We ran r2SCAN+rVV10 on příbramite (copper antimony diselenide) (Pnma, No. 62) and found that its energy of formation is -0.25 eV/atom. In experiments on it, the formation enthalpy is -98.49 kJ/mol, or -0.2552 eV/atom (powder, 298 K, EMF).
We ran r2SCAN+rVV10 on Sm2Se2S (Pnma) and found that its energy of formation is -2.31 eV/atom.